The (110) surface of zinc-blende GaAs (space group F-43m) was studied in HSE06, as a correction to r2SCAN+rVV10, where its IP_HSE06 equals 5.28 eV and its EA (HSE06, most stable surface) equals 3.84 eV. When the (110) surface of GaAs (F-43m) is measured, the ionisation energy is 5.47 eV ((110) face) and the electron affinity is 4.07 eV (single crystal, (110) face, photoelectric threshold minus gap).